Task: estimate the r2SCAN+rVV10 result for ZnZrNb₂O₈ (C2/c, no. 15).
Answer: shear modulus of elasticity 60 GPa and Young's modulus 160 GPa

Q: What does r2SCAN give for YMoC₂ (Pnma, no. 62)?
A: The shear modulus of elasticity is 111 GPa and the Young's modulus is 283 GPa.

Q: What does r2SCAN give for ScWSi (Pnma, no. 62)?
A: The shear modulus of elasticity is 101 GPa and the Young's modulus is 252 GPa.

Task: estimate the PBEsol result for ordered Ta₀.₃₇₅Nb₀.₆₂₅ (P4/mmm, no. 123).
Answer: shear modulus of elasticity 45 GPa and Young's modulus 126 GPa

Task: estimate the r2SCAN+rVV10 result for Th₅Ge₄Se (Immm, no. 71).
Answer: shear modulus of elasticity 51 GPa and Young's modulus 131 GPa

Q: What does r2SCAN give for Nd₂Si₂O₇ (Fd-3m, no. 227)?
A: The shear modulus of elasticity is 120 GPa and the Young's modulus is 305 GPa.
In the lab, Nd2Si2O7 (type A, P41) shows a Young's modulus of 153 GPa (ceramic, 300 K, nanoindentation).

Task: estimate the r2SCAN result for Na₂TiF₅ (P2₁/c, no. 14).
Answer: shear modulus of elasticity 20 GPa and Young's modulus 52 GPa

Task: estimate the r2SCAN result for Re₃Ni₇ (C2/m, no. 12).
Answer: shear modulus of elasticity 105 GPa and Young's modulus 278 GPa

Task: estimate the r2SCAN result for YPO₄ (P2₁/c, no. 14).
Answer: shear modulus of elasticity 66 GPa and Young's modulus 171 GPa

Q: What does r2SCAN give for Pd₃Te₈ (R-3, no. 148)?
A: The shear modulus of elasticity is 29 GPa and the Young's modulus is 75 GPa.

Q: What does r2SCAN+rVV10 give for CeZrIn6 (P4/mmm)?
A: The shear modulus of elasticity is 34 GPa and the Young's modulus is 89 GPa.

Q: What does r2SCAN+D4 give for HfOS (P2₁3, no. 198)?
A: The shear modulus of elasticity is 66 GPa and the Young's modulus is 173 GPa.

Q: What does r2SCAN give for Ni₃Sn (Pmmn, no. 59)?
A: The shear modulus of elasticity is 67 GPa and the Young's modulus is 179 GPa.

Q: What does r2SCAN+rVV10 give for ZrGeTe4 (Cmc21)?
A: The shear modulus of elasticity is 20 GPa and the Young's modulus is 49 GPa.

Task: estimate the r2SCAN result for GdMnAl₄ (Pmma, no. 51).
Answer: shear modulus of elasticity 65 GPa and Young's modulus 157 GPa

Q: What does r2SCAN+rVV10 give for InSe (Pnnm, no. 58)?
A: The shear modulus of elasticity is 20 GPa and the Young's modulus is 50 GPa.

Task: estimate the r2SCAN+rVV10 result for Mn2TeO6 (P42/mnm).
Answer: shear modulus of elasticity 77 GPa and Young's modulus 203 GPa

Task: estimate the r2SCAN result for Lu₄MnS₇ (C2/m, no. 12).
Answer: shear modulus of elasticity 35 GPa and Young's modulus 92 GPa

Q: What does r2SCAN give for DyPdPb (P-62m, no. 189)?
A: The shear modulus of elasticity is 41 GPa and the Young's modulus is 108 GPa.

Q: What does r2SCAN+rVV10 give for Sn8Te7Se (R3m)?
A: The shear modulus of elasticity is 25 GPa and the Young's modulus is 60 GPa.

Task: estimate the r2SCAN+rVV10 result for Sr₂Ga₂O₅ (Pbam, no. 55).
Answer: shear modulus of elasticity 60 GPa and Young's modulus 157 GPa

Task: estimate the r2SCAN+rVV10 result for KCuTe (P6₃/mmc, no. 194).
Answer: shear modulus of elasticity 23 GPa and Young's modulus 56 GPa

Task: estimate the r2SCAN result for MgZr4N5 (C2/m).
Answer: shear modulus of elasticity 165 GPa and Young's modulus 403 GPa

Q: What does r2SCAN give for Cu₃Mn(BrO₃)₆ (P-1, no. 2)?
A: The shear modulus of elasticity is 15 GPa and the Young's modulus is 37 GPa.

Task: estimate the r2SCAN result for CrCoPt₂ (P4/mmm, no. 123).
Answer: shear modulus of elasticity 111 GPa and Young's modulus 282 GPa

Task: estimate the r2SCAN+U result for Ca₁₆Cr₁₅MoO₄₈ (P-1, no. 2).
Answer: shear modulus of elasticity 105 GPa and Young's modulus 265 GPa

Q: What does LDA give for CdTi4N3 (P63/mmc)?
A: The shear modulus of elasticity is 115 GPa and the Young's modulus is 291 GPa.

Q: What does r2SCAN+rVV10 give for rucklidgeite (PbBi₂Te₄)?
A: The shear modulus of elasticity is 21 GPa and the Young's modulus is 53 GPa.

Task: estimate the r2SCAN+rVV10 result for CaGeN (P4/nmm, no. 129).
Answer: shear modulus of elasticity 59 GPa and Young's modulus 146 GPa

Task: estimate the r2SCAN+rVV10 result for ordered GaSb₀.₁₂₅As₀.₈₇₅ (F-43m, no. 216).
Answer: shear modulus of elasticity 45 GPa and Young's modulus 112 GPa

Q: What does PBEsol give for Nb₅Cu (P4/mmm, no. 123)?
A: The shear modulus of elasticity is 43 GPa and the Young's modulus is 119 GPa.

Task: estimate the r2SCAN+U result for huntite-type ErFe₃(BO₃)₄ (R32, no. 155).
Answer: shear modulus of elasticity 63 GPa and Young's modulus 169 GPa